BiAgSb2Te4 [Pmmm, no. 47] by MS-PBEl (remark: doubtful) -> density of states within about 0.4 eV of the Fermi level 0.485 states/eV per atom
CoLa [P63/mmc, no. 194], +1% (0001) biaxial strain by DFT (LDA) -> calculated band gap 0.00 eV
Si5Sn [Cmmm] by DFT-PBEsol -> volume 16.8 Å³/atom
MnBa2S3 [Pnma, no. 62], keeping the Ba2ZnS3 lattice by DFT-HSE06 -> mean distance to the nearest neighbour 2.655 Å, mean distance from the Mn site to its 4 nearest neighbours 2.422 Å
Ru4NbC3N2 [R-3m] by DFT-PBEsol -> formation energy 0.40 eV/atom
γ-MnS [P63mc], at 4.5 GPa by PBEsol+SOC (remark: not the ground state) -> density of states within about 0.2 eV of the Fermi level 0.805 states/eV per atom, largest spin moment on one atom 4.026 μB, largest orbital moment on one atom, in size 0.014 μB; vs experimental value: MnS (wurtzite, P63mc) at ambient pressure: ordered moment = 5 μB (for Mn)
chalcopyrite AlLiTe2 by DFT-PBEsol -> lowest optical phonon at the zone centre (negative if imaginary) 45.38 cm⁻¹, mean electronic relative permittivity 6.302, long-wavelength refractive index (mean over directions) 2.510, birefringence (extraordinary less ordinary index) 0.066
ordered Zr0.5Ti0.5Pd [P4/mmm, no. 123] by MS-PBEl -> calculated band gap 0.00 eV
FeTe [P63/mmc, no. 194] by DFT-r2SCAN -> density 7.620 g/cm³, mean distance to the nearest neighbour 2.657 Å, lattice constant a 4.258 Å, lattice constant c 5.092 Å, mean distance from the Fe site to its 6 nearest neighbours 2.694 Å; vs experimental value: a = 3.8, c = 5.65 Å (NiAs type, composition may deviate from nominal); FeTe (tetragonal, P4/nmm): density = 6.8 g/cm³ (298 K)
BiPbRb [P63mc, no. 186], keeping the RbSnBi lattice by SevenNet-0 (machine-learned potential) -> shear modulus (Hill average) 5.22 GPa, Young's modulus (Hill average) 13.88 GPa, elastic constant C11 20.65 GPa, elastic constant C12 12.00 GPa, elastic constant C13 9.76 GPa, elastic constant C33 18.53 GPa
Ca2N2Br [C2/c], -1% biaxial strain in the (010) plane by DFT-r2SCAN (remark: doubtful: the average over energy may be far from the value at the Fermi level itself, and can even change the other way) -> density of states within about 0.2 eV of the Fermi level 0.332 states/eV per atom
In2Si2O7 [C2/m, no. 12], uniaxial strain ∥ [001]: +2% by DFT (LDA) -> calculated band gap 2.80 eV
FeS [P-6m2, no. 187] by MS-PBEl (remark: not the ground state) -> net magnetic moment 1.87 μB/atom
RhFeLa2O6 [R-3, no. 148] by DFT-r2SCAN -> net magnetic moment 0.50 μB/atom
AgAuPt7Pd2 [Cm, no. 8], -0.5% (010) biaxial strain by DFT-PBEsol -> volume 15.1 Å³/atom
AlBi2S4Cl [C2/m, no. 12], external pressure of 1.5 GPa by PET-MAD-S 1.6 (machine-learned potential) -> volume 22.0 Å³/atom
Mo4W2Nb3 [P-3m1, no. 164] by r2SCAN-L -> calculated band gap 0.00 eV
chalcopyrite CuGaSe2 [I-42d] by r2SCAN0 -> calculated smallest direct gap 2.226 eV; vs experimental value: band gap = 1.68 eV (chalcopyrite, 300 K)
C5N4 [R3c], at 2 GPa by HSE06+D3 -> lattice constant a 8.492 Å, lattice constant c 11.15 Å, density 1.661 g/cm³, mean distance to the nearest neighbour 1.183 Å, shortest distance from N to its first shell of neighbours 1.145 Å, longest distance from N to its first shell of neighbours 1.147 Å; vs experimental value: C5N4 (R3c) at ambient pressure: a = 9.062, c = 11.625 Å
Zr2Ba2N5 [P4/mmm, no. 123] by TASK -> density of states within about 0.2 eV of the Fermi level 0.583 states/eV per atom
KTlInF7 [Amm2] by SevenNet-l3i5 (machine-learned potential) -> volume 16.6 Å³/atom
ordered NiGe0.5Si0.5 [P4/nmm, no. 129], +3% biaxial strain in (001), no Poisson relaxation by PET-OMat-S (machine-learned potential) -> energy relative to the unstrained cell 19.64 meV/atom, mean in-plane stress, positive in tension 7.775 GPa
ordered In0.8Ga0.2P0.6As0.4 [Imm2, no. 44], +2% (001) biaxial strain by DFT-PBEsol -> energy relative to the unstrained cell 5.287 meV/atom, mean in-plane stress, positive in tension 1.661 GPa
CoPt4Fe3 [I4/mmm] by DFT-PBEsol (remark: not the ground state; doubtful) -> formation energy -0.18 eV/atom
Zr2WTi2C5 [R3m] by DFT-r2SCAN -> calculated band gap 0.00 eV
MnFe2B2 [P4/mbm, no. 127] by DFT (LDA) -> lowest optical phonon at the zone centre (negative if imaginary) 97.95 cm⁻¹
PtTa4Ti5 [P4/mmm, no. 123] by DFT-r2SCAN -> volume 17.0 Å³/atom
ordered Sr2CaSn0.5Ge0.5Se4 [C2/m, no. 12], +3.6% [001]/[010] shear strain by DFT-r2SCAN -> calculated smallest direct gap 1.944 eV
C12H32N2Se9 [C2] by rVV10 -> lowest optical phonon at the zone centre (negative if imaginary) 23.99 cm⁻¹
ReV2S6 [Cm, no. 8], uniaxial strain ∥ [010]: -0.75% by HSEsol+SOC -> calculated band gap 0.00 eV
Al2PtIrMg4 [P-6m2, no. 187], +1% (0001) biaxial strain by SCAN+rVV10 -> density of states within about 0.2 eV of the Fermi level 0.456 states/eV per atom, mean in-plane stress, positive in tension 2.259 GPa
UAs [P63/mmc, no. 194] by DFT-HSE06 -> net magnetic moment 1.50 μB/atom